Calculated properties

Within LDA, cubic LiIn2AlCl6 (Fm-3m, #225) is found to have a directional harmonic mean hole mass ⟨1/mh*⟩⁻¹ of 0.705 m₀.
orthorhombic Fr2Na6Te3Se (Fmm2, #42) was studied in PET-MAD-S 1.6 (machine-learned potential), where its lowest zone-center optical phonon frequency (negative if imaginary) equals 30.20 cm⁻¹.
orthorhombic ordered Ta3.5Nb0.5Pt (Amm2, #38) was studied in PBEsol, where its theoretical bandgap equals 0.00 eV.
cubic CdSe (Fm-3m, #225) (1 GPa) was studied in PBEsol, where its density of states within about 0.2 eV of the Fermi energy equals 0.312 states/eV per atom, its average Fermi velocity equals 4.314 10⁵ m/s, its G_VRH equals 31.32 GPa, its polycrystalline Young's modulus (Hill) equals 82.67 GPa, its elastic constant C11 equals 133.6 GPa and its elastic constant C12 equals 47.81 GPa. Measurements on CdSe (P63mc) at ambient pressure find a shear modulus of 15 GPa (polycrystal, 298 K) and a Young's modulus of 50 GPa.
Within r2SCAN, trigonal FrLi3S2 (P-3m1, #164) (remark: without LO-TO splitting) is found to have an ω_max(Γ) of 667 cm⁻¹.
hexagonal GaBNAs (P-6m2, #187) was studied in HSE06+D3, where its cell volume per atom equals 16.7 Å³/atom.
tetragonal Sc2RuNi (P4/mmm, #123) was studied in HSE06, where its density of states within about 0.2 eV of the Fermi energy equals 0.249 states/eV per atom and its average Fermi velocity equals 5.138 10⁵ m/s.
Within HSE06, tetragonal In2AlNAs2 (I-4m2, #119) ((001) plane strained biaxially by +1%) is found to have a theoretical bandgap of 0.19 eV.
cubic DyPtSb (F-43m, #216) was studied in r2SCAN, where its total magnetic moment per atom equals 1.64 Bohr magnetons per atom.
tetragonal RhPtAl2 (P4/mmm, #123) was studied in MACE-MPA-0 (machine-learned potential), where its elastic constant C44 equals 82.01 GPa, its isotropic Poisson ratio (VRH) equals 0.340, its polycrystalline longitudinal sound velocity equals 5.361 km s⁻¹, its vt (polycrystal) equals 2.640 km s⁻¹ and its elastic Debye temperature θD equals 365.1 K.
trigonal SP2O6F2 (P-3, #147) was studied in HSE06+D3, where its theoretical direct band gap equals 4.827 eV.
Within r2SCAN, tetragonal Sr3In2O6 (I4/mmm, #139) is found to have a cell volume per atom of 15.8 Å³/atom.
trigonal La2S3 (P-3m1, #164) was studied in HSE06, where its theoretical bandgap equals 3.16 eV. Measurements on La2S3 (phase not stated) find a band gap of 2.91 eV.
Within r2SCAN, rhombohedral Hf2AuC (R3m, #160) (lattice fixed to that of Nb2AuC) is found to have a resistivity ρ at 300 K of 52.9 μΩ·cm.
monoclinic TeS2 (C2, #5) ((100) plane strained biaxially by +1.2%) was studied in r2SCAN+D3(BJ), where its theoretical bandgap equals 1.32 eV.
Within MACE-MPA-0 (machine-learned potential), cubic Y3Zr (Pm-3m, #221) is found to have a lowest zone-center optical phonon frequency (negative if imaginary) of 96.91 cm⁻¹.
Within HSE06+BSE, orthorhombic CdHOF (Pmn2_1, #31) is found to have a binding energy of the lowest Q = 0 exciton of 0.640 eV, an energy of the first bright exciton of 3.144 eV and an index of refraction at 589 nm (excitons included) of 1.769.
Within r2SCAN, hexagonal Ba3Y (P-6m2, #187) is found to have a density of states within about 0.2 eV of the Fermi energy of 1.730 states/eV per atom, a direction-averaged Drude plasma frequency of 1.853 eV, a basal-plane Drude plasma energy ħω_p of 2.128 eV, a ħω_p,c of 1.114 eV, a direction-averaged ρλ of 33.99 10⁻¹⁶ Ω m² and an in-plane ρλ product of 25.87 10⁻¹⁶ Ω m².
tetragonal YSi2 (uniaxially strained by -1.5% along [100]) was studied in HSE06, where its density of states within about 0.2 eV of the Fermi energy equals 0.270 states/eV per atom, its strain energy Es equals 1.706 meV atom⁻¹ and its uniaxial normal stress (compression negative) equals -1.956 GPa.
Within TASK, tetragonal Mg3SnTe4 (P4/mmm, #123) is found to have an electron effective mass of 0.27 m₀.
Within Hartree-Fock, tetragonal Zn2SnO4 (I-42d, #122) is found to have a theoretical direct band gap of 11.37 eV.
Within r2SCAN, hexagonal Ti (P6/mmm, #191) is found to have a resistivity ρ at 300 K of 56.8 μΩ·cm. When Ti (α, hcp, P63/mmc) is measured, the resistivity is 42 μΩ cm (293 K).
Within r2SCAN, tetragonal CoPt8 (I4/mmm, #139) (remark: without LO-TO splitting) is found to have an ω_max(Γ) of 188 cm⁻¹.
hexagonal LuAuSi (P6_3/mmc, #194) was studied in PBEsol, where its cell volume per atom equals 19.1 Å³/atom. Experiment gives LuAuSi (P-6m2) a volume of 18.79 Å³/atom (diffraction).
orthorhombic W2RuNi (Pmm2, #25) (uniaxially strained by -1% along [001]) was studied in HSE06, where its average Fermi velocity equals 4.398 10⁵ m/s, its strain energy Es equals 1.585 meV atom⁻¹ and its uniaxial normal stress (compression negative) equals -3.610 GPa.
monoclinic HfSn2S4Se2 (Cm, #8) was studied in rVV10, where its theoretical bandgap equals 0.27 eV.
ZrGeS3Te (P3m1) was studied in r2SCAN, where its theoretical bandgap equals 0.00 eV.
rhombohedral Sr2IrCu (R3m, #160) was studied in HSE06 (remark: without LO-TO splitting), where its ω_max(Γ) equals 210 cm⁻¹.
monoclinic Mg2Zn2STe3 (Cm, #8) was studied in r2SCAN, where its unit cell dimension a equals 14.39 Å, its b equals 4.294 Å, its lattice parameter c equals 7.459 Å, its ρ_calc equals 4.354 g/cc, its mean nearest-neighbor separation equals 2.544 Å and its β (conventional cell) equals 100.6 °.
hexagonal La3RhAl3Sn2 (P-62m, #189) was studied in r2SCAN+D3(BJ), where its formation energy from the elements equals -0.79 eV per atom.
Within PBEsol, Sr3CdS4 (Pm-3m) is found to have a G_VRH of 32.72 GPa, a polycrystalline Young's modulus (Hill) of 82.30 GPa, an elastic constant C11 of 124.8 GPa, an elastic constant C12 of 22.49 GPa, an elastic constant C44 of 24.08 GPa and an isotropic Poisson ratio (VRH) of 0.258.
trigonal Cu3O (P-31m, #162) was studied in vdW-DF-C09, where its cell volume per atom equals 10.7 Å³/atom.